* trirutile-type Li2GeF6: DFT (r2SCAN) modulus of rigidity 35.2 GPa, Young's modulus E 88 GPa
* Y2Mg7S10 in C2/m: DFT (PBE) average volume per atom 20.0 Å³/atom
* MgS in P63/mmc: r2SCAN+rVV10 density 2.23 g/cm³, energy relative to competing phases 68 meV atom⁻¹, energy of cohesion 4.08 eV atom⁻¹ [lab value: MgS (Fm-3m): cohesive energy 739 kJ/mol (heats of formation); MgS (cubic, Fm-3m): density 2.68 g/cm³ (298 K)]
* LuInSe2 in R-3m: rev-vdW-DF2 enthalpy of formation -1.27 eV atom⁻¹
* Co3CuN in Pm-3m: PBEsol+DMFT at 600 K with a fixed double counting magnetic-ion character at the poorer band edge in DMFT, set to 0 if gapless or if a wide band determines the gap 0.0 %, DMFT lasting moment m averaged over the Co sites 0.8 μ_B
* Co3Ni3Pt2 in R-3m: DFT (r2SCAN) magnetic energy difference ΔE = E_other − EFM (lowest-energy other order) 107 meV per magnetic atom
* MnCrVO6 in P-1, element: Li: r2SCAN+U average voltage V_ave on Li uptake 3.76 V, Li intercalation capacity 52 mAh/g
* half-Heusler MnPtSn: DFT (PBE) maximum on-site magnetic moment 3.75 μ_B, Js 0.71 T, Fermi-level spin polarization magnitude 28 %, magnetic energy difference ΔE = E_other − EFM (lowest-energy other order) 71 meV per magnetic atom [lab value: ordered moment 3.52 μB (cubic half-Heusler, for Mn, 2 K, powder neutron diffraction), saturation moment per atom 1.17 μB (C1b)]